Simulation summary

- Sc$_2$VNiOs$_4$B$_2$ in P4/mbm: DFT (PBEsol) G-modulus 141 GPa, Young modulus 359 GPa
- calcium arsenide in Cmcm: DFT (r2SCAN) net magnetization 0.00 μB/atom
- Cr$_2$SnBi$_4$ in P-1: r²SCAN+rVV10 atomic volume 28.0 Å3/atom
- Zn$_3$ZrS$_5$ in Pmn2$_1$, spin polarisation off: r²SCAN+rVV10 ρ$_{calc}$ 4.11 g/cm³, energy of cohesion 4.16 eV per atom
- CrRuSi$_2$ in P2$_1$: DFT (r2SCAN) E$_{form}$ -0.44 eV per atom
- HfHO in P4/nmm: r²SCAN+rVV10 ρ$_{calc}$ 10.78 g/cm³, decomposition energy ΔE$_d$ (compound minus competing phases) 172 meV atom⁻¹, energy of cohesion 6.00 eV per atom, Fermi-level density of states 0.22 per eV per atom
- TiO(NO3)2 in P-3: r²SCAN+rVV10 E$_{form}$ -0.92 eV per atom
- Sr2ScO3Cl in P4/nmm, compare: mixture: DFT (PBEsol) volume calculated with the PBEsol functional 16.40 Å3/atom, PBEsol formation energy -3.114 eV per atom
- V$_3$In$_2$Sn$_5$ in Amm2: DFT (r2SCAN) atomic volume 22.6 Å3/atom
- ZnMo$_2$O$_6$ in P321: DFT (r2SCAN) ρ$_{calc}$ 6.07 g/cm³, decomposition energy ΔE$_d$ (compound minus competing phases) 83 meV atom⁻¹, energy of cohesion 5.25 eV per atom, Fermi-level density of states 0.18 per eV per atom
- Li$_2$Sc$_3$AsS$_4$ in R-3m, (01-18) facet: DFT (r2SCAN) E$_{surf}$ 0.63 J/m^2
- RbAgFeF6 in Imma: r²SCAN+U largest atomic magnetic moment 4.00 μ_B, magnetization 0.00 T, energy by which FM order is favored over the best competing order -104.7 meV per magnetic atom
- Cu$_5$V$_2$O$_{10}$ in P-3m1: r²SCAN+U energy gain of the lowest magnetic state found (collinear or noncollinear) over the trial's own order 0.0 meV per magnetic atom, noncollinear stabilization energy with the crystal structure held fixed 0.7 meV per magnetic atom, energy gain of noncollinear order over the lowest collinear state 0.0 meV per magnetic atom, stabilisation energy of non-coplanar magnetic order with respect to the lowest-energy planar or collinear order 0.0 meV per magnetic atom, energy of the FM state above the lowest magnetic order (collinear or noncollinear) 17 meV per magnetic atom, magnetisation μ₀M with spins free to rotate 0.00 T
- In2MoO5 in Pnma: r²SCAN+U theoretical lowest direct bandgap 0.67 eV
- K$_9$SrMo$_5$TcO$_{24}$ in P1, start: r²SCAN: derived from DFT (r²SCAN) E$_g$ (r2SCAN starting point of G0W0) 3.03 eV
- NiCoS$_4$ in P2$_1$/c: DFT (r2SCAN) net magnetization 0.17 μB/atom
- K$_7$Mg$_3$Ru$_2$Nb$_2$O$_{12}$F$_9$ in P4/nmm: DFT (r2SCAN) largest atomic magnetic moment 1.31 μ_B, magnetization 0.00 T, energy by which FM order is favored over the best competing order -126 meV per magnetic atom
- BaMnTaN$_3$ in Cc: DFT (r2SCAN) theoretical bandgap energy 1.70 eV
- RuSbTe$_4$ in P2/m: r²SCAN+rVV10 ρ$_{calc}$ 7.36 g/cm³, decomposition energy ΔE$_d$ (compound minus competing phases) 47 meV atom⁻¹, energy of cohesion 3.46 eV per atom, Fermi-level density of states 0.25 per eV per atom
- Mn$_8$Ni$_6$ZnGaSb$_8$ in F-43m: DFT (r2SCAN) atomic volume 18.2 Å3/atom
- La$_2$BiNiO$_6$ in P-1: r²SCAN+U+rVV10 largest atomic magnetic moment 1.67 μ_B, magnetization 0.00 T, energy by which FM order is favored over the best competing order -4.1 meV per magnetic atom
- Mn$_2$FeO$_3$ in Ibam: hybrid DFT (HSE06) net magnetization 0.00 μB/atom
- rhenium sulfide selenide in P-1: r²SCAN+rVV10 incompressibility 57 GPa
- copper metasilicate in Pnma: r²SCAN+U atomic volume 10.3 Å3/atom; vs measured: CuSiO3 (R-3): volume 15.50 Å³/atom (diffraction)